DFT results

formula & space group & system & theory & remark & result & observed \\
\hline
AgPt & P-6m2 & - & PBEsol & - & electronic density of states near the Fermi level (within about 0.2 eV) 0.390 states/eV per atom; average Fermi velocity 8.529 10⁵ m/s; isotropically averaged Drude plasma energy 7.083 eV; Drude plasma frequency for light polarized in the basal plane 7.704 eV; c-axis Drude plasma frequency 5.640 eV; (ρλ)_avg over directions 8.477 10⁻¹⁶ Ω m² & - \\
AlGa₂As₃ & No. 156 & - & HSE06 & - & theoretical VBM–CBM gap 1.61 eV & - \\
SnSi₁₁ & No. 8 & - & r²SCAN & - & harmonic mean of the directional hole effective masses 0.214 m_e & - \\
ZnMgCd₂S₂Se₂ & No. 42 & -2.4% axial strain in the [010] direction & PBE & - & a 8.293 Å; cell parameter along the b axis 8.161 Å; cell length c 11.97 Å; volumetric mass density 4.401 g cm⁻³; average nearest-neighbor distance 2.468 Å; distance from selenium to the closest atom in its first coordination shell 2.475 Å & - \\
GdY & R-3m & on the lattice of LaY & r²SCAN & - & electronic density of states near the Fermi level (within about 0.2 eV) 1.074 states/eV per atom; average Fermi velocity 3.198 10⁵ m/s; spin polarization ratio near the Fermi energy 49.47 %; maximum spin magnetic moment on a single atom 7.216 μB & - \\
TiNbCo4Al2 & P4/mmm & - & PET-OMat-S (machine-learned potential) & without LO-TO splitting & highest phonon wavenumber at q = 0 (without LO–TO splitting) 386 1/cm & - \\
MoWS₃Se & No. 156 & biaxially strained by -1% in the (0001) plane & PBE+D3(BJ) & - & mean atomic volume 17.6 Å3/atom & - \\
Hg₂AsBr & No. 156 & - & PBE+D3(BJ) & doubtful: it includes the strain energy of another functional's geometry & E_form -0.14 eV per atom & - \\
SnOS & No. 198 & - & CHGNet 0.3.0 (machine-learned potential) & - & longitudinal wave velocity of the polycrystalline aggregate 5.179 km s⁻¹; transverse acoustic velocity vT in polycrystalline form 2.496 km s⁻¹; θD from elastic constants 330.2 K & - \\
Cr3Si & Pm-3n & +2% biaxial strain in the (110) plane & r²SCAN & - & mean atomic volume 11.5 Å3/atom & unstrained Cr3Si (Pm-3n): volume = 11.81 Å³/atom (diffraction) \\
VWO₄ & No. 31 & (010) biaxial strain, ε∥ = +3%, ε⊥ = 0 & PBE & - & electronic density of states near the Fermi level (within about 0.4 eV) 0.447 states/eV per atom; spin polarization ratio near the Fermi energy 42.23 %; maximum spin magnetic moment on a single atom 1.706 μB; mean in-plane stress (negative in compression) 11.30 GPa & - \\
tin sesquioxide (Sn₂O₃) & No. 14 & - & PBE & - & electron band mass 0.97 m_e & - \\
AlCuRuW & No. 47 & under 5 GPa pressure & WC & - & electronic density of states near the Fermi level (within about 0.2 eV) 0.465 states/eV per atom; average Fermi velocity 5.177 10⁵ m/s & - \\
Sb2WO6 & Aea2 & +1.5% biaxial strain in the (010) plane & PBEsol & doubtful & harmonic mean of the directional hole effective masses 1.941 m_e & - \\
zinc-blende ZnO & - & - & PBE0@PBE & - & theoretical minimum direct band gap 3.160 eV & band gap = 3.27 eV (zinc blende) \\
ZrSSe & - & 2D sheet, isotropic in-plane strain of +2% & SevenNet-0 (machine-learned potential) & without LO-TO splitting & highest phonon wavenumber at q = 0 (without LO–TO splitting) 298 1/cm & - \\
Fe₄RbCsAs₄ & No. 65 & - & PBE & - & mean atomic volume 21.5 Å3/atom & - \\
dhcp palladium & - & - & GFN1-xTB (tight binding) & - & mean atomic volume 15.8 Å3/atom & Pd (Fm-3m): volume = 14.71 Å³/atom (diffraction) \\
AlFe₂O₄ spinel & - & applied [001]–[110] shear of +3.6% & MACE-MPA-0 (machine-learned potential) & - & E_strain -2.983 meV per atom; shear stress 1.149 GPa & - \\
Zr₂TiHfO₈ & No. 121 & - & PBEsol & - & mean atomic volume 10.9 Å3/atom & - \\
PtSnSe₄ & No. 164 & - & PBEsol & - & electronic density of states near the Fermi level (within about 0.2 eV) 0.182 states/eV per atom & - \\
VZrN₂ & No. 166 & under 8 GPa pressure & PBEsol & - & mean atomic volume 9.9 Å3/atom & - \\
SnHgCu₂O₄ & No. 121 & - & r²SCAN & - & theoretical VBM–CBM gap 0.00 eV & - \\
MoPBr & P-6m2 & - & LDA & without LO-TO splitting & highest phonon wavenumber at q = 0 (without LO–TO splitting) 354 1/cm & - \\
MgLaGe & No. 109 & - & r²SCAN & - & E_form -0.65 eV per atom & - \\
W2S3Se & - & sheet, +4% biaxial strain in its plane & LDA & - & harmonic mean of the directional hole effective masses 1.032 m_e & - \\
NiCoK₂F₆ & No. 123 & - & MACE-MPA-0 (machine-learned potential) & - & elastic constant C44 33.00 GPa; VRH Poisson's ratio 0.266; longitudinal wave velocity of the polycrystalline aggregate 5.358 km s⁻¹; transverse acoustic velocity vT in polycrystalline form 3.026 km s⁻¹; θD from elastic constants 416.9 K & - \\
Cd3F2Br2Cl2 & Fmmm & - & LDA & doubtful & harmonic mean of the directional hole effective masses 0.662 m_e & - \\
TaGaBa₄O₈ & No. 12 & - & r²SCAN & doubtful: it includes the strain energy of another functional's geometry & E_form -2.97 eV per atom & - \\
PTeSbSe2 & - & sheet, on the lattice of PTeAsSe2 & PBE & doubtful & electron affinity (EA) 4.21 eV & - \\
V₂ZrNbSi₄ & No. 25 & under 12 GPa pressure & PBEsol & - & theoretical VBM–CBM gap 0.00 eV & - \\
Ti₂Hf₃N₅ & No. 139 & - & PW91 & - & E_form -1.77 eV per atom & - \\